Calculated properties

Compound; Symmetry; Case; Method; Computed E_g (direct) [eV]; experiment
cubic Li₂S; -; [110]–[001] shear strain: +1.5%; PBEsol; 4.178; -
zinc-blende ZnS; -; biaxially strained by -0.8% in the (001) plane; GW (G0W0 from PBE); 3.394; ZnS (sphalerite, F-43m): band gap = 3.8 eV (p-type)
zinc-blende ZnSe; F-43m; biaxially strained by +0.75% in the (001) plane; PBE; 1.309; unstrained ZnSe (F-43m): band gap = 2.58 eV (298 K)
CuAu-ordered GaAlN2; P-4m2; -; HSE06@PBE; 4.181; -
sphalerite-type CdTe; -; -; WC; 0.614; band gap = 1.49 eV (zincblende, 298 K, direct)
zinc-blende CdS; F-43m; biaxially strained by -1.2% in the (001) plane; WC; 0.955; unstrained CdS (sphalerite, F-43m): band gap = 2.42 eV (298 K)
rhombohedral Al₄C₃; -; at 16 GPa; GW (G0W0 from PBE); 2.855; -
3C-SiC; F-43m; uniaxial strain ∥ [110]: -1.6%; PBE0; 6.547; unstrained SiC (cubic, F-43m): smallest direct gap = 6.0 eV (300 K)
ScInN2; P3m1; -; PBE; 1.396; -
cubic BaCl₂; -; -; GW (G0W0 from PBE); 8.024; -
C; Fd-3m; +1.6% uniaxial strain along [001]; GW (G0W0 from PBE); 7.179; unstrained C (Fd-3m): smallest direct gap = 7.3 eV (ultraviolet reflectance with Kramers-Kronig analysis)
zinc-blende AlAs; -; uniaxial strain ∥ [111]: +0.5%; HSE06@PBE; 2.762; unstrained AlAs (zincblende, F-43m): smallest direct gap = 3.03 eV (300 K, excitonic gap, photoluminescence)